Calculated properties

KFeP2O7 (P21/c); the RPA on the spins' coupling (on r²SCAN+U's orbitals); E_AFM − EFM (RPA) -6 meV per magnetic atom
LiAlSe2 (Pna21); evGW0 from r²SCAN; lowest direct quasiparticle bandgap at the evGW₀ level 5.21 eV; vs observed: band gap 3.6 eV (powder, optical band gap)
Ag2HgSiTe3Se (Cm); HSE; theoretical minimum direct band gap 0.93 eV
HAsO3 (P-1), (10-1) surface; r²SCAN+rVV10; surface formation energy 0.20 J m⁻²
cubic CoNi intermetallic (#227); r²SCAN; net magnetic moment μ 1.26 μB/atom; vs observed: CoNi (Fm-3m): saturation moment per atom 1.2 μB (extrapolated to 0 K and infinite field, magnetic induction)
CeCo4B4 (P42/nmc); r²SCAN; net magnetic moment μ 0.00 μB/atom
cubic Fe7Ir intermetallic (#229); r²SCAN; net magnetic moment μ 2.50 μB/atom
rhombohedral Sr2AsI (#166); r²SCAN+rVV10; K0 31 GPa
MAX-phase GaTi2N; r²SCAN, quasi-harmonic to first order; thermal expansion coefficient along the c axis at 300 K calculated with r2SCAN 6.5 ppm/K
monoclinic barium strontium oxide Ba5SrO6 (#12); r²SCAN; net magnetic moment μ 0.00 μB/atom
monoclinic copper manganese oxide CuMnO2 (#12); r²SCAN; ΔEf -1.52 eV atom⁻¹
tetragonal hafnium copper silicide HfCu4Si2 (#136); r²SCAN; V/N 13.3 Å³ per atom